Computed values

Formula	Space group	Theory	Result	expt.
Li2CdSiS4	Pmn2_1	HSE06 hybrid DFT	computed minimum vertical gap between the valence and conduction bands 3.90 eV; computed band gap with SOC 3.87 eV	band gap = 3.76 eV (orthorhombic)
Pt6Al3Ge2Si	P2_1	r2SCAN meta-GGA	average volume per atom 15.8 Å3/atom	-
TlAgZnGeS4(100) surface	I-4	r2SCAN+rVV10	ionization energy 6.07 eV	-
CaZnF4	I41/a	a hybrid's calculation of manganese's light (HSE06 ΔSCF on r2SCAN+U's structure, scaled to measurement)	luminescence energy of divalent manganese 2.23 eV	-